Simulation summary

Y3TiO (space group Pm-3m) by GGA-PBEsol => density of states within about 0.2 eV of the Fermi energy 1.276 states/eV per atom, spin polarisation in the vicinity of the Fermi level 7.72 %, G$_{H}$ 41.84 GPa, Young's modulus E in the Hill approximation 105.0 GPa, c$_{11}$ 107.3 GPa, c$_{12}$ 53.29 GPa
orthorhombic AlBP$_{2}$ (space group Pmn2$_{1}$) by r²SCAN => softest optical mode frequency at q = 0 (negative if unstable) 111.3 cm⁻¹, lattice thermal conductivity at room temperature, averaged over x, y and z 69.69 W/(m·K), average lattice thermal conductivity of the isotopically pure crystal at room temperature 70.61 W/(m·K)
monoclinic tin sesquioxide (space group P2$_{1}$/c), (001) in-plane biaxial strain of -0.75% by HSE => calculated smallest valence-to-conduction band gap at the same k-point 2.309 eV
rhombohedral BaGaSrZn (space group R3m) by GGA-PBEsol => density of states within about 0.2 eV of the Fermi energy 1.086 states/eV per atom, average v$_{F}$ 2.252 10⁵ m/s, intraband plasma frequency ω$_{p}$ (isotropic average) 2.581 eV, intraband plasma frequency ω$_{p}$ (E ∥ ab) 2.877 eV, c-axis Drude plasma frequency 1.853 eV, bulk resistivity × MFP, directional mean 20.83 10⁻¹⁶ Ω m²
GeTa3C3Sn (space group Amm2) by r²SCAN => average volume per atom 16.8 Å³/atom
tetragonal zirconium monotelluride (space group P4/nmm) by HSE => average volume per atom 25.3 Å³/atom; vs measured: ZrTe (P-6m2): volume 23.68 Å³/atom (diffraction)
Mg2ZrSO3 (space group Cm) by M05 => calculated electronic band gap 4.13 eV
ZrTe2 (space group R-3m), -0.5% biaxial strain in the (0001) plane by HSE06+D3(BJ) => softest optical mode frequency at q = 0 (negative if unstable) 104.9 cm⁻¹
C$_{2}$GeTi$_{3}$ MAX phase, (0001) in-plane biaxial strain of +1.6% by r2SCAN+SOC => calculated electronic band gap 0.00 eV; vs measured: unstrained C2GeTi3 (MAX phase, P63/mmc): band gap 0 eV (a metal, no gap)
PdNb2S4Se2 (space group C2/m), +1% uniaxial strain along [010] by vdW-DF-cx => density of states within about 0.2 eV of the Fermi energy 0.172 states/eV per atom
AgMgSn (space group I4mm) by GGA-PBEsol => softest optical mode frequency at q = 0 (negative if unstable) 60.25 cm⁻¹, phonon-limited basal-plane resistivity at room temperature 11.13 uOhm cm, c-axis electron-phonon resistivity at room temperature 13.09 uOhm cm, electron-phonon coupling strength λ 0.700, average distance an electron travels between collisions at room temperature 8.308 nm
HfTiN2S (space group I4mm), +1% biaxial strain in the (001) plane, other dimensions held by HSE (remark: without LO-TO splitting) => highest phonon wavenumber at q = 0 (without LO–TO splitting) 664 cm⁻¹
monoclinic Al$_{3}$Co$_{2}$Ni (space group C2/m), (001) in-plane biaxial strain of -4.5% by r²SCAN => maximum first-shell Co–neighbour separation r$_{max}$ 3.057 Å, perpendicular strain ε$_{⊥}$ along the (001) normal 5.055 %
famatinite In$_{0.25}$Ga$_{0.75}$As, at a pressure of 3 GPa by HSE => dilatation ΔV/V -3.950 %
cubic ordered ScSe$_{0.75}$S$_{0.25}$ (space group Pm$\bar{3}$m) by GGA-PBEsol => bulk modulus K 95 GPa
rhombohedral C$_{4}$Si$_{3}$Ti (space group R3m), at a pressure of 8 GPa by RS-DDH => calculated smallest valence-to-conduction band gap at the same k-point 2.283 eV
tetragonal AgCuNiTa (space group I$\bar{4}$m2) by optB88-vdW => average volume per atom 14.5 Å³/atom
ScTiRh (space group P4/nmm), on the lattice of ScTiCu by r²SCAN => average distance from each atom to its closest neighbor 2.695 Å, average Rh-site bond length (13 nearest neighbors) 2.867 Å
trigonal MgS$_{3}$Se$_{3}$Zn$_{5}$ (space group P3m1) by r2SCANh => calculated smallest valence-to-conduction band gap at the same k-point 2.688 eV
monoclinic CdPbSe$_{4}$Sn$_{2}$ (space group P2/m), (001) in-plane biaxial strain of +1.6% by LDA => softest optical mode frequency at q = 0 (negative if unstable) 36.27 cm⁻¹
orthorhombic AgAl$_{3}$Ti$_{2}$ (space group Cmmm), (010) in-plane biaxial strain of +1.5% by PET-OMat-S (machine-learned potential) => average volume per atom 16.6 Å³/atom
BeMg3TeS3 (space group R3m) by GGA-PBEsol => CBM effective mass 0.33 mₑ
orthorhombic Ge$_{2}$HfO$_{8}$Zr (space group Cmmm) by LDA => calculated electronic band gap 1.40 eV
Cu2GaAlS3Se (space group P1) by r²SCAN => calculated smallest valence-to-conduction band gap at the same k-point 1.509 eV